DFT results

Q: What does DFT (r2SCAN) give for Ni2P2O7 in C2/m (remark: not the ground state)?
A: The maximum site-projected spin moment is 1.734 μ_B.

Task: estimate the r²SCAN+D4 result for neutral Ga on the Mg site (GaMg) in rhombohedral Ca2Mg3Ga in R-3m, #166 (24-atom cell).
Answer: electronic DOS in a window of about ±0.4 eV centered on the Fermi energy 0.534 states/eV per atom

Task: estimate the hybrid DFT (HSE06) result for monoclinic Mo5Ag (100) in C2/m, #12 (7.7 Å film).
Answer: electronic DOS in a window of about ±0.2 eV centered on the Fermi energy 0.532 states/eV per atom

Task: estimate the DFT (r2SCAN) result for neutral Te on the Pb site (TePb) (next to 3 S, 1 Se and 2 Te) in monoclinic ordered PbS0.5Se0.25Te0.25 in C2, #5 (32-atom cell).
Answer: computed widest band gap in the vicinity of the Fermi level 0.427 eV and computed electronic gap between occupied and empty levels 0.427 eV

Task: estimate the hybrid DFT (HSE06) result for a neutral Se vacancy (VSe) (site 3 of 3) in hexagonal TaWSSe3 in P-6m2, #187 (36-atom cell).
Answer: electronic DOS in a window of about ±0.4 eV centered on the Fermi energy 0.345 states/eV per atom

Q: What does SCAN give for neutral Hf on the Sc site (HfSc) in trigonal Ba3Sc2HfO9 in P-3m1, #164 (30-atom cell)?
A: The electronic DOS in a window of about ±0.4 eV centered on the Fermi energy is 0.710 states/eV per atom.

Q: What does hybrid DFT (HSE06) give for a Gd-on-Pa substitution (GdPa) in fluorite PaO2 (1 in 8) (remark: doubtful)?
A: The substitutional energy is -3.7 eV.

Q: What does HSEsol give for monoclinic In3Al2N3P2 in Cm, #8?
A: The computed Eg^dir is 0.430 eV.

Q: What does hybrid DFT (HSE06) give for monoclinic TaMoIr4Co2 in Pm, #6?
A: The electronic DOS in a window of about ±0.4 eV centered on the Fermi energy is 0.475 states/eV per atom and the enthalpy of mixing ΔH_mix from the Ama2 end members TaIr2Co and MoIr2Co is -3.594 meV/atom.

Task: estimate the DFT (r2SCAN) result for tetragonal Ca3Mg4 (001) in I4/mmm, #139 (14.7 Å film) (remark: doubtful).
Answer: E_vac − EF 2.9 eV

Task: estimate the hybrid DFT (HSE06) result for orthorhombic Zr5In3 in Cmmm, #65.
Answer: enthalpy of formation -0.3 eV per atom

Q: What does DFT (PBEsol) give for monoclinic Ge4Si9C in Cm, #8?
A: The transverse elastic wave velocity in the polycrystal is 4.210 km/s and the Debye temperature from elastic wave velocities is 520.6 K.

Q: What does GAM give for hexagonal SrNiCuSi (11-20) in P-6m2, #187 (4.0 Å film) (remark: doubtful)?
A: The electronic DOS in a window of about ±0.2 eV centered on the Fermi energy is 0.873 states/eV per atom.

Q: What does HSE03 give for the (100) surface of HfTaC2 in P4/nmm (9.6 Å film)?
A: The electronic DOS in a window of about ±0.2 eV centered on the Fermi energy is 0.316 states/eV per atom.

Task: estimate the r²SCAN+SOC result for Hf substituting for V in V6WSi in Pm-3 (1 in 24).
Answer: substitutional energy 1.0 eV

Task: estimate the PBEsol+DMFT result for an ultrathin sheet of monoclinic MnGeCl4 in C2/m, #12 (2 layers).
Answer: largest long-lived d-shell local moment in the paramagnetic state 4.871 μ_B and max. d-shell μ_inst 4.883 μ_B

Task: estimate the DFT (PBEsol) result for orthorhombic ZnP2 in Pna21, #33.
Answer: average volume per atom 19 Å3/atom
Experiment gives ZnP2 (P43212) a volume of 19.82 Å³/atom (diffraction).

Task: estimate the PBEsol+DMFT result for Fe3Co5Ni2 in Cm.
Answer: largest long-lived d-shell local moment in the paramagnetic state 1.517 μ_B and max. d-shell μ_inst 2.259 μ_B

Task: estimate the DFT (r2SCAN) result for monoclinic AgMnO4 in P21/c, #14.
Answer: lattice parameter a 5.566 angstrom, lattice parameter b 8.270 angstrom, c lattice constant 8.689 angstrom, mass density 4.662 g/cc, mean nearest-neighbour distance 1.712 angstrom and β (conventional cell) 126.1 deg
Measurements on it find a = 5.64 Å (diffraction, on the paper's own axes) and a density of 4.4 g/cm³.

Q: What does DFT (r2SCAN) give for trigonal BaMgIn2Ga2 in P-3m1, #164 (remark: doubtful)?
A: The enthalpy of mixing ΔH_mix from the P6/mmm end members BaMgGa4 and BaMgIn4 is 24.50 meV/atom.

Q: What does HSE12s give for a Sb-on-As substitution (SbAs) in hexagonal Ta4InC2As in P-6m2, #187 (1 in 4)?
A: The electronic DOS in a window of about ±0.4 eV centered on the Fermi energy is 0.335 states/eV per atom.

Task: estimate the PBEsol+DMFT result for PtCo2Ir2Al5 in Cm (remark: doubtful: the cells may differ in a second way, such as a distortion that only some of them made, so their differences needn't come from the stated change).
Answer: largest long-lived d-shell local moment in the paramagnetic state 0.251 μ_B and mass enhancement factor 1.341

Q: What does DFT (r2SCAN) give for the (0001) surface of Ni2AgSn4 in R-3m (8.8 Å film)?
A: The electronic DOS in a window of about ±0.2 eV centered on the Fermi energy is 0.689 states/eV per atom.

Q: What does hybrid DFT (HSE06) give for a neutral Se vacancy (VSe) in rhombohedral Y4TeSe2 in R-3m, #166 (28-atom cell, from the pure elements) (remark: doubtful: it includes the strain energy of another functional's geometry)?
A: The formation enthalpy is 4.5 eV.

Q: What does MACE-MPA-0 (machine-learned potential) give for tetragonal Ti8TaWCo6 in I4/mmm, #139?
A: The arithmetic mean of the Voigt and Reuss shear moduli is 42.36 GPa, the VRH-averaged elastic modulus E is 117.0 GPa, the largest normal-mode wavenumber at the simulation cell's Brillouin-zone center is 297.2 cm^-1, the enthalpy of mixing ΔH_mix from the P4/mmm end members Ti4WCo3 and Ti4TaCo3 is 7.785 meV/atom, the Poisson's ratio (Hill) is 0.381 and the aggregate compressional wave velocity VP is 5.204 km/s.

Task: estimate the MS-PBEl result for rhombohedral MgPd6Ga8 (10-11) in R-3, #148 (11.8 Å film) (remark: doubtful: it includes the strain energy of another functional's geometry).
Answer: surface formation energy 1.3 J/m²

Task: estimate the DFT (r2SCAN) result for monoclinic TiAlMo12 in P2/m, #10.
Answer: computed energy gap 0.0 eV

Q: What does DFT (r2SCAN) give for monoclinic Bi3AsTe3 (010) in P21/m, #11 (4.3 Å film)?
A: The ionization potential is 4.8 eV.

Q: What does DFT (r2SCAN) give for tetragonal CaCuAl (100) in I4/mmm, #139 (8.6 Å film) (remark: doubtful)?
A: The electronic DOS in a window of about ±0.2 eV centered on the Fermi energy is 0.427 states/eV per atom.

Task: estimate the DFT (PBEsol) result for Li5Sc3 in Cmmm.
Answer: mass density 1.702 g/cc, mean nearest-neighbour distance 2.929 angstrom, lattice parameter a 6.878 angstrom, lattice parameter b 9.879 angstrom, c lattice constant 4.869 angstrom and mean Li–neighbor distance (8 nearest neighbors) 2.983 angstrom

Task: estimate the r²SCAN+SOC result for neutral Ti on the Pd site (TiPd) in cubic TiPdCuIn in F-43m, #216 (32-atom cell).
Answer: electronic DOS in a window of about ±0.4 eV centered on the Fermi energy 0.659 states/eV per atom

Q: What does PET-OMAD-S (machine-learned potential) give for tetragonal Zr4AuIn3 (110) in P4/mmm, #123 (11.0 Å film)?
A: The surface formation energy is 1.4 J/m².